Computed values

* HoPO4 in I41/amd: r2SCAN+D3 (remark: without LO-TO splitting) top zone-centre optical mode 1069 cm^-1; vs measured: highest zone-centre phonon 1055 cm⁻¹ (295 K, micro-Raman)
* ZnNa2Ge2S6 in Cc: LDA average volume per atom 21.7 A^3/atom; vs measured: volume 22.68 Å³/atom (293 K, diffraction)
* Ni12Yb2P7 in P-6: LDA spin magnetic moment μ_S on the nickel atom 0.00 μ_B
* L12 Pt3Er: HSE06+D3 average volume per atom 15.9 A^3/atom; vs measured: volume 16.63 Å³/atom (diffraction)
* MgCs2Ge3Se8 in P212121: revPBE (remark: it relaxed far from the starting structure) calculated band gap 1.65 eV; vs measured: band gap 2.04 eV (orthorhombic)
* calcite-type FeBO3 in R-3c: r2SCAN (remark: with HSE06's ε∞) highest phonon frequency as q → 0 including the nonanalytic term 1388 cm^-1
* double perovskite Cs2NaFeCl6 in Fm-3m: LDA average volume per atom 25.1 A^3/atom; vs measured: volume 27.64 Å³/atom (300 K, diffraction)
* ferrosilite (FeSiO3) in Pbca: rev-vdW-DF2 (remark: it relaxed far from the starting structure; in its own antiferromagnetic order) magnetization M 0.00 Bohr magnetons per atom
* A15 GaV3: PBEsol cell length a 4.722 Å; vs measured: a = 4.816 Å (A15)
* c-In2O3: rVV10 shear modulus (isotropic average) 55.5 GPa, polycrystalline elastic modulus E 148 GPa, ν_iso 0.329, C11 218 GPa, C12 107 GPa, C13 107 GPa; vs measured: In2O3 (phase not stated): Young's modulus 160.03 GPa (film, 298 K, crystallised by plasma bombardment at -800 V bias, on glass, 30 nm indentation depth, nanoindentation)
* farringtonite Mg3P2O8 in P21/c: LDA formation enthalpy -2.95 eV atom⁻¹; vs measured: formation enthalpy -3780 kJ/mol (powder, 298 K, tabulated thermochemical value)
* B20 MnSi in P213: r2SCAN spin magnetic moment μ_S on the manganese atom 2.19 μ_B; vs measured: ordered moment 0.4 μB (cubic B20, for Mn, helimagnetic ordered state)
* orthorhombic OsB2 in Pmmn: rev-vdW-DF2 shear modulus (isotropic average) 167 GPa, polycrystalline elastic modulus E 426 GPa, ν_iso 0.275, C11 546 GPa, C12 178 GPa, C13 126 GPa; vs measured: Young's modulus 410 GPa (polycrystal, nanoindentation)
* cubic In2CdS4: LAK calculated band gap 2.04 eV; vs measured: band gap 2.21 eV (300 K, indirect, reflectivity)
* V4Ba3O13 in C2/c: HSE06+D3 cell length a 15.803 Å, b 8.799 Å, unit-cell edge length c 10.125 Å, lattice parameter β 112.01 degrees; vs measured: a = 16.107, b = 8.949, c = 10.171 Å (powder XRD, on the paper's own axes)
* Cs2Ba3P4O14 in P212121: PBE0 average volume per atom 18.0 A^3/atom; vs measured: volume 17.60 Å³/atom (296 K, diffraction)
* α-Na2B4O7 in P-1: AM05 average volume per atom 11.8 A^3/atom; vs measured: volume 11.34 Å³/atom (298 K, diffraction)
* O'3-NiNaO2: LDA (remark: in its own antiferromagnetic order) magnetization M 0.00 Bohr magnetons per atom
* Pt2B in P63/mmc: r2SCAN-L magnetization M 0.00 Bohr magnetons per atom
* RbYTe2O6 in Pnma: PBEsol average volume per atom 17.8 A^3/atom; vs measured: volume 17.90 Å³/atom (298 K, diffraction)
* Ba3GeS5 in Pnma: rVV10 cell length a 12.087 Å, b 9.636 Å, unit-cell edge length c 8.698 Å; vs measured: a = 12.053, b = 9.55, c = 8.598 Å (296 K, diffraction, on the paper's own axes)
* perovskite FeYO3: revPBE+D3 optical permittivity ε_opt 11.1
* 2H-MoSe2 in P63/mmc: vdW-DF2 formation enthalpy -0.56 eV atom⁻¹; vs measured: formation enthalpy -234.2 kJ/mol (powder, 298.15 K, fluorine-combustion calorimetry)
* KAg2PS4 in I-42m: SCAN calculated band gap 1.60 eV; vs measured: optical gap 2.92 eV (at an unstated temperature, from a Tauc plot)
* Ce6Si4S17 in P-1: PBE+D3 formation enthalpy -1.48 eV atom⁻¹
* Co3Lu in R-3m: r2SCAN+rVV10 average volume per atom 13.8 A^3/atom
* CoPt3 in Pm-3m: r2SCAN+D3 average volume per atom 14.3 A^3/atom; vs measured: volume 14.06 Å³/atom (diffraction)
* CeB6 in Pm-3m: SCAN (remark: in its own antiferromagnetic order) magnetization M 0.00 Bohr magnetons per atom
* NbSe3 in P21/m: r2SCAN+rVV10 average volume per atom 21.8 A^3/atom; vs measured: volume 21.30 Å³/atom (diffraction)
* Cr2CdS4 thiospinel: PBE0 cell length a 10.279 Å; vs measured: a = 10.21 Å (spinel)
* half-Heusler SnIrMn: HSEsol cell length a 6.115 Å; vs measured: a = 6.182 Å (diffraction)
* C15 CaAl2 in Fd-3m: rVV10 cell length a 7.974 Å; vs measured: a = 8.04 Å (C15 (Cu2Mg type), diffraction)